Computed values

Crystal	Space group	Functional	Remark	Highest zone-center phonon frequency [cm⁻¹]	lab value
CsRb2Au3As2	R-3m	r²SCAN+rVV10	without LO-TO splitting	222	-
trigonal BaCaSiO$_4$	P3m1, #156	r²SCAN	without LO-TO splitting	1014	-
MgAl2SiAs4	I-4	r²SCAN+rVV10	without LO-TO splitting	408	-
monoclinic Cs$_2$SrTa$_2$O$_7$	C2/c, #15	r²SCAN	without LO-TO splitting	894	-
trigonal Cs$_{14}$Zr$_7$AsF$_{39}$	P3, #143	r²SCAN	without LO-TO splitting	567	-
rutile MgF2	P42/mnm	r²SCAN	without LO-TO splitting	517	highest zone-centre phonon 511.2 cm⁻¹ (rutile, single crystal, 300 K, Raman spectroscopy)
K3NbO4	Pmn21	r²SCAN	without LO-TO splitting	814	-
BiSBr	C2/m	r²SCAN+rVV10	without LO-TO splitting	288	BiSBr (Pnma): highest zone-centre phonon 286.7 cm⁻¹ (Raman spectroscopy)
cubic Tl$_2$CaZnF$_6$	Fm$\bar{3}$m, #225	HSE	without LO-TO splitting	471	-
rhombohedral ScAlO$_3$ (scandium orthoaluminate)	R3c, #161	GGA-PBEsol	without LO-TO splitting	697	-
monoclinic SrBrO$_2$(ClO$_2$)	Cm, #8	r²SCAN	without LO-TO splitting	814	-
trigonal Li$_2$PtN$_2$	P$\bar{3}$m1, #164	r²SCAN+rVV10	without LO-TO splitting	580	-